Simulation summary

| compound | space group | case | theory | remark | result | expt. |
|---|---|---|---|---|---|---|
| BiSnSe3 | R-3, rhombohedral | +1.6% biaxial strain in the (0001) plane, other dimensions held | HSE06+D3 | - | calculated smallest direct gap 0.585 eV; energy relative to the unstrained cell 4.059 meV/atom; mean in-plane stress, positive in tension 1.376 GPa | - |
| half-Heusler TiPtGe | F-43m | - | DD-RSH-CAM | - | calculated smallest direct gap 2.439 eV | - |
| AgCNS | C2/c, monoclinic | -1.5% uniaxial strain along [100] | evGW0@r2SCAN | - | calculated smallest direct gap 4.226 eV | - |
| MgZn5S4Se2 | P3m1 | at 2 GPa | DD-r2SCANH | - | calculated smallest direct gap 3.296 eV | - |
| C8H7BrO2 | P-1, triclinic | at 6 GPa | r2SCAN+D3(BJ) | - | calculated smallest direct gap 2.199 eV | - |
| NaAlGeSe4 | I-4 | - | HSE | - | calculated smallest direct gap 3.147 eV; hole mass (harmonic mean over directions) 1.389 m_e | - |
| MgGa2O4 | Cmce | - | HSE | - | calculated smallest direct gap 3.807 eV | - |
| CdTaNO2 | P4mm | - | HSE | - | calculated smallest direct gap 2.148 eV; hole mass (harmonic mean over directions) 1.157 m_e | - |
| AuYOS | Cmme, orthorhombic | +2% biaxial strain in the (001) plane | evGW@r2SCAN | - | calculated smallest direct gap 1.144 eV | - |
| GeSe3 | P21/m | - | HSE | doubtful | calculated smallest direct gap 0.439 eV | - |
| C2H4N2Se2 | P21/c, monoclinic | at 1 GPa | r2SCAN+D3(BJ) | - | calculated smallest direct gap 1.903 eV | - |
| InSiO3 | P-31m, trigonal | -1% uniaxial strain along [1-100] | DFT-LDA | - | calculated smallest direct gap 1.952 eV | - |
| IF5 | Cmc21, orthorhombic | +2% biaxial strain in the (001) plane | DD-r2SCANH | - | calculated smallest direct gap 9.693 eV | - |
| rhombohedral AlLaO3 | R-3c, rhombohedral | +3% shear strain between [0001] and [11-20] | GGA-PBEsol | - | calculated smallest direct gap 3.588 eV | unstrained AlLaO3 (perovskite, R-3c): band gap 5.6 eV |
| enargite-type Cu3PSe4 | - | - | evGW0@r2SCAN | doubtful: the result may owe much to the strain of another method's geometry | calculated smallest direct gap 0.711 eV | optical gap 1.4 eV (at room temperature, by diffuse reflectance, on a powder) |
| InLiC | P63/mmc, hexagonal | - | GW (G0W0@PBE) | - | calculated smallest direct gap 0.626 eV | - |
| IrKSe2 | R-3m, rhombohedral | - | SCAN | - | calculated smallest direct gap 1.513 eV | - |
| γ-SeO2 | - | +1.8% shear strain between [001] and [100] | r2SCAN+D3(BJ) | - | calculated smallest direct gap 4.207 eV | - |
| V2CaSrO7 | C2, monoclinic | - | GGA-PBEsol | - | calculated smallest direct gap 3.440 eV | - |
| ZnTl2S2 | Ibam, orthorhombic | - | r2SCAN0 | - | calculated smallest direct gap 2.776 eV | - |
| C16H4Cl4N4 | P-1, triclinic | at 1.5 GPa | HSE06+D3 | - | calculated smallest direct gap 2.342 eV | - |
| C4H6AuF6N2P | Pa-3, cubic | +2% uniaxial strain along [110] | optB88-vdW | doubtful: the cells may differ in a second way, such as a distortion that only some of them made, so their differences needn't come from the stated change | calculated smallest direct gap 4.591 eV | - |
| NbGaF8 | Cmmm, orthorhombic | - | r2SCAN+rVV10 | - | calculated smallest direct gap 3.377 eV | - |
| Rb2KCs3O6 | Imm2, orthorhombic | +1.2% biaxial strain in the (001) plane | HSE | - | calculated smallest direct gap 3.158 eV; hole mass (harmonic mean over directions) 2.287 m_e; energy relative to the unstrained cell 0.898 meV/atom; mean in-plane stress, positive in tension 0.584 GPa | - |